Simulation summary

1. trigonal CaTe3 (P-3m1): r2SCAN+rVV10 average volume per atom 32.1 Å^3/atom
2. Y2SiI (Fd-3m): DFT (r2SCAN) average volume per atom 28.5 Å^3/atom
3. tetragonal CuGaCl4 (P-42c): optB86b-vdW average volume per atom 23.9 Å^3/atom [experimental value: volume = 24.90 Å³/atom (288 K, diffraction)]
4. trigonal Na5Li4Ca3O4 (P-3m1): DFT (r2SCAN) average volume per atom 19.2 Å^3/atom
5. orthorhombic Cs3Pt2Ge2Br (Cmcm): DFT (r2SCAN) average volume per atom 37.4 Å^3/atom
6. rhombohedral Na3N (R-3m): r2SCAN+rVV10 average volume per atom 29.3 Å^3/atom [experimental value: Na3N (Pm-3m): volume = 26.37 Å³/atom (293 K, diffraction)]
7. PdPtTe2 (P-3m1): r2SCAN+rVV10 average volume per atom 21.6 Å^3/atom
8. BaPd (Fm-3m): DFT (r2SCAN) average volume per atom 33.4 Å^3/atom
9. triclinic K3Na3(NO2)Br5 (P-1): DFT (r2SCAN) average volume per atom 26.5 Å^3/atom
10. LuRu (Pm-3m): DFT (LDA) average volume per atom 17.1 Å^3/atom [experimental value: volume = 18.45 Å³/atom (diffraction)]
11. monoclinic RbSbB2O6 (Cc): DFT (r2SCAN) average volume per atom 12.8 Å^3/atom [experimental value: volume = 12.67 Å³/atom (293 K, diffraction)]
12. trigonal AgBiHgI6 (P312): r2SCAN+rVV10 average volume per atom 37.2 Å^3/atom